{"compound": "27R-SiC", "system": "under biaxial strain of +2.4% in the (0001) plane", "measured": "unstrained SiC (27-layer polytype, R3m): volume 10.34 Å³/atom (diffraction)", "method": "EDIP (force field)", "V/N [Å³/atom]": 10.7}
{"compound": "FeCu2GeS4", "space_group": "I-42m", "measured": "volume 18.63 Å³/atom (diffraction)", "method": "PET-OMat-S (machine-learned potential)", "V/N [Å³/atom]": 18.7}
{"compound": "ordered Hf0.5Zr0.5O2", "space_group": "P2_1/m", "method": "PET-OMat-S (machine-learned potential)", "V/N [Å³/atom]": 11.4}
{"compound": "In2GaAlAs4", "space_group": "P3m1", "method": "DFT-PBE", "V/N [Å³/atom]": 26.6}